DFT results

At the DFT-HSE06 level, SrMoF$_{6}$ (space group P312) (-0.8% biaxial strain in the (11-20) plane) shows a largest spin moment on one atom of 1.288 μB, an energy relative to the unstrained cell of 0.265 meV/atom and a mean in-plane stress, positive in tension of -0.299 GPa.
According to N12, CoC2N2S2 (space group C2/m) (at 2 GPa) has a largest spin moment on one atom of 0.835 μB. When CoC2N2S2 (C2/m) at ambient pressure is measured, the ordered moment is 3.02 μB (for Co, 1.5 K, neutron powder diffraction).
According to mTASK, Gd2Si2O7 (space group C2/m) has a largest spin moment on one atom of 6.772 μB.
At the DFT-r2SCAN level, LiFe2IO6 (space group R3) shows a largest spin moment on one atom of 3.900 μB.
At the HISS level, Hf3VP4 (space group P3m1) (remark: doubtful) shows a largest spin moment on one atom of 2.382 μB.
According to r2SCAN+rVV10, FeGeF$_{6}$ (space group R$\bar{3}$) has a largest spin moment on one atom of 3.613 μB.
According to DFT-PBEsol, Ba2Er2O5 (space group C2/m) (+2.25% biaxial strain in the (010) plane) has a largest spin moment on one atom of 2.861 μB, an energy relative to the unstrained cell of 5.700 meV/atom and a mean in-plane stress, positive in tension of 2.379 GPa.
According to PBEsol+U+SOC, VInSbF$_{6}$ (space group P3) (+2% biaxial strain in the (0001) plane, other dimensions held) has a largest spin moment on one atom of 2.723 μB and a largest orbital moment on one atom, in size of 0.052 μB.
According to DFT-r2SCAN, Fe$_{2}$BiSbO$_{8}$ (space group Immm) has a largest spin moment on one atom of 4.046 μB.
At the PBEsol+SOC level, MnTe (space group F$\bar{4}$3m) (on the lattice of MgTe) shows a largest spin moment on one atom of 4.362 μB and a largest orbital moment on one atom, in size of 0.023 μB. Measurements on unstrained MnTe (NiAs type, P63/mmc) find an ordered moment of 5 μB (for Mn).
At the MGGAC level, Cs2CaMnBr6 (space group P-3m1) shows a largest spin moment on one atom of 4.581 μB.
According to DFT-HSE06, ordered Hf$_{0.5}$Ti$_{0.5}$WO$_{4}$ (space group Imm2) (on the lattice of HfZr2TiO8) has a largest spin moment on one atom of 1.306 μB.
At the optB88-vdW+U+SOC level, CaMnF$_{6}$ (space group R$\bar{3}$) (+1.5% biaxial strain in the (0001) plane) shows a largest spin moment on one atom of 2.849 μB and a largest orbital moment on one atom, in size of 0.024 μB.
At the DFT-r2SCAN level, CsOsF$_{6}$ (space group R$\bar{3}$m) shows a largest spin moment on one atom of 1.675 μB.
According to DFT-r2SCAN, La$_{2}$Mn$_{2}$O$_{3}$Te$_{2}$ (space group I4/mmm) (-2.4% biaxial strain in the (100) plane, other dimensions held) has a largest spin moment on one atom of 4.076 μB, an energy relative to the unstrained cell of 13.02 meV/atom and a mean in-plane stress, positive in tension of -4.572 GPa.
According to DFT-r2SCAN, CoMnO3 (space group R-3) has a largest spin moment on one atom of 2.591 μB.
At the DFT-HSE06 level, CsNdSe$_{2}$ (space group R$\bar{3}$m) shows a largest spin moment on one atom of 3.006 μB.
At the TASK level, MoVTe$_{4}$ (space group P$\bar{6}$m2) shows a largest spin moment on one atom of 1.518 μB.
According to DFT-HSE06, Cr$_{2}$S$_{3}$ (space group R$\bar{3}$c) has a largest spin moment on one atom of 3.073 μB. In the lab, Cr2S3 (hexagonal) shows an ordered moment of 2.1 μB (for Cr, neutron diffraction).
At the DFT (LDA) level, FeInF$_{6}$ (space group R$\bar{3}$) (remark: not the ground state) shows a largest spin moment on one atom of 4.127 μB.
According to DFT-r2SCAN, CuAgCoBr$_{4}$ (space group I$\bar{4}$) (-1.5% uniaxial strain along [110]) has a largest spin moment on one atom of 2.500 μB, an energy relative to the unstrained cell of 0.264 meV/atom and a uniaxial stress, positive in tension of -0.204 GPa.
At the HISS level, MnBi$_{2}$O$_{6}$ (space group P$\bar{3}$1m) (remark: not the ground state) shows a largest spin moment on one atom of 4.552 μB.
At the BLYP+U level, NaGdSe$_{2}$ (space group R$\bar{3}$m) shows a largest spin moment on one atom of 6.870 μB.
According to DFT (LDA), OsHBr$_{6}$ (space group C2/m) (at 8 GPa) has a largest spin moment on one atom of 0.392 μB.
According to PBEsol+SOC, Ti$_{3}$WAu$_{2}$ (space group P4/mmm) (remark: doubtful) has a largest spin moment on one atom of 0.677 μB.
According to PBEsol+SOC, CuSO$_{4}$ (space group I$\bar{4}$) has a largest spin moment on one atom of 0.619 μB and a largest orbital moment on one atom, in size of 0.122 μB. As measured, CuSO4 (Pnma) has an ordered moment of 0.83 μB (for Cu, 4.2 K).
According to DFT-r2SCAN, Sr$_{2}$Fe$_{2}$OSe$_{2}$F$_{2}$ (space group I4/mmm) (at 12 GPa) has a largest spin moment on one atom of 3.388 μB.
At the rVV10 level, Li2ReCl6 (space group R-3) shows a largest spin moment on one atom of 2.012 μB.
At the r2SCAN+SOC level, Er$_{2}$O$_{2}$S (space group P$\bar{3}$m1) shows a largest spin moment on one atom of 2.833 μB and a largest orbital moment on one atom, in size of 2.639 μB.
At the r2SCAN+rVV10 level, Pb2Fe2OS2F2 (space group I4/mmm) shows a largest spin moment on one atom of 3.532 μB.
According to rVV10, CuSiSO$_{2}$ (space group Pmc2$_{1}$) (remark: doubtful: the k-mesh, or the interpolation on it, may be too coarse) has a largest spin moment on one atom of 0.235 μB.
According to DFT-PBEsol, Sr$_{2}$CuPdCl$_{8}$ (space group Fmmm) (remark: not the ground state; doubtful: two programs disagree under PBEsol) has a largest spin moment on one atom of 0.497 μB.